Computed values

We ran PBEsol on rhombohedral MgZn₄S₄Se [R3m] (+3% uniaxial strain along [0001]) and found that its V/N is 21.1 A^3/atom.

We ran PBEsol on rhombohedral In₃GaAs₄ [R3m] (on the lattice of In3GaSb4) and found that its calculated bandgap is 0.00 eV. In the lab, unstrained In3GaAs4 (alloy, F-43m) shows a band gap of 0.57 eV (13 K, photoluminescence).

We ran optB88-vdW on Fe6PtNi [P4/mmm] (+2% biaxial strain in the (001) plane, other dimensions held) and found that its DOS near EF (about ±0.2 eV) is 0.953 states/eV per atom, its near-EF spin polarization is -65.50 % and its largest single-site spin moment (m_max) is 2.725 μB.

We ran PBEsol on trigonal Mg₂Cd₄Se₃Te₃ [P3m1] (-0.8% uniaxial strain along [11-20]) and found that its lattice constant a is 4.422 Å, its c-axis length is 21.65 Å, its crystallographic density Dx is 5.094 g/cm^3, its mean nearest-neighbour (NN) spacing is 2.656 Å, its minimum first-shell coordination distance d_min of Te is 2.744 Å and its distance from Te to its farthest first-shell neighbor is 2.807 Å.

When tetragonal TiNbN₂ [P4/mmm] (-0.5% uniaxial strain along [001]) is calculated with PBEsol, the DOS near EF (about ±0.2 eV) is 0.428 states/eV per atom, the average vF is 8.443 10⁵ m/s, the strain energy is 0.649 meV atom⁻¹ and the uniaxial normal stress (compression negative) is -3.527 GPa.

We ran r2SCAN+D3(BJ) on trigonal Na₄Ga₄SSe₇ [P3m1] and found that its E_form is -0.19 eV per atom.

When K2TaNbO6 [Fm-3m] is calculated with HSE06, the calculated smallest valence-to-conduction band gap at the same k-point is 3.075 eV.

We ran r2SCAN on fluorite-type PtSn₂ and found that its V/N is 22.8 A^3/atom. As measured, it has a volume of 22.25 Å³/atom (diffraction).

We ran WC on orthorhombic Ag₂PdO₂ [Immm] and found that its minimum optical phonon frequency ω_min at the Γ point (imaginary modes negative) is 33.74 cm-1.

When C15 RbBi₂ is calculated with PBE, the calculated bandgap is 0.00 eV. Experiment gives it a band gap of 0 eV (a metal, no gap).

When rhombohedral Cd₄MnSe₅ [R3m] (at 2 GPa) is calculated with PBEsol, the calculated bandgap is 0.00 eV.

We ran LDA on Mn2AlP3 [P-6m2] (at 9 GPa) and found that its DOS near EF (about ±0.2 eV) is 0.765 states/eV per atom.

We ran PBE+D3(BJ) on trigonal InGa₃TeSe₃ [P3m1] (+1.5% biaxial strain in the (0001) plane, other dimensions held) (remark: without LO-TO splitting) and found that its highest optical phonon frequency at Γ is 289 cm-1.

When a 2D form of TiTe₂ is calculated with PBE, the vacuum work function is 4.83 eV.

When NaSbO3 [P4/mbm] is calculated with MACE-MPA-0 (machine-learned potential), the Debye temperature (elastic) is 608.2 K.

We ran PET-OMat-S+D3(BJ) (machine-learned potential) on AsSe [P-3m1] and found that its E_form is -0.09 eV per atom. When As4Se4 (monoclinic, P21/c) is measured, the formation enthalpy is -154 kJ/mol (298.15 K).